With LDA, we obtain for the tetragonal SnSi2 (110) surface in I4_1/amd (5.2 Å thick layer) an E_vac − E_F of 4.47 eV.
Calculations on a sheet of monoclinic MoSeTe in Pm (1 ML) with LDA (remark: doubtful) yield an E_vac − E_F of 4.95 eV.
Calculations on a neutral lithium interstitial (Li_{i}) in hexagonal Ag3Li in P6_3/mmc (24-atom supercell at +3% equibiaxial strain parallel to (0001), Ag-rich growth conditions) with GGA-PBEsol yield a formation energy of 1.42 eV.
In the lab, TaN (phase not stated) shows a work function of 4.3 eV (film, approximate, gate metal). Calculations on the WC-type tantalum nitride (11-20) surface (7.4 Å thick layer) with GGA-PBE yield an E_vac − E_F of 4.42 eV.
Calculations on the tetragonal Cd3SeTe2 (100) surface in I-4m2 (6.7 Å thick layer) with GGA-PBEsol yield an average nearest-neighbor distance ⟨d_NN⟩ of 2.683 angstrom, an extent of the slab's atomic coordinates along the surface normal of 5.002 angstrom and a minimum interatomic distance of 2.596 angstrom.
Measurements on Ag (Fm-3m) find a mean surface energy of 1.1 J/m² (at the melting point). With GGA-PBEsol, we obtain for the hcp silver (0001) surface in P6_3/mmc (9.6 Å thick layer) (remark: doubtful: it includes the strain energy of another functional's geometry) a surface energy per unit area of 0.97 J/m^2.
With LDA, we obtain for a sheet of SnGeS2 in Pmc21 (2 layers) a cleaving energy of 0.57 J/m^2.
Calculations on a molybdenum-for-manganese substitution (Mo_{Mn}) in tetragonal PbAl2Mn2Ge in P4mm (25% Mo-doped) with LAK yield a density of electronic states g(E) within roughly 0.4 eV on either side of the Fermi level of 0.316 states/eV per atom, a spin polarization near the Fermi level of -5.37 %, a net spin magnetisation per cell of 8.887 μ_B and a largest on-site spin moment of 3.121 μ_B.
With GGA-PBEsol, we obtain for a neutral O interstitial in MgGeO3 in R32 (40-atom cell, from the pure elements) a formation energy of 2.04 eV.
Calculations on the tetragonal gallium bismuthide (100) surface in P4/nmm (7.0 Å thick layer) with MS2 yield a computed band gap of 0.00 eV.
In experiments on Sr (Fm-3m), the band gap is 0 eV (a metal, no gap). Calculations on body-centered cubic strontium with PBE+D4 yield a computed band gap of 0.00 eV.
With rev-vdW-DF2, we obtain for CrOCl in Pmmn a V/N of 15.8 Å^3/atom.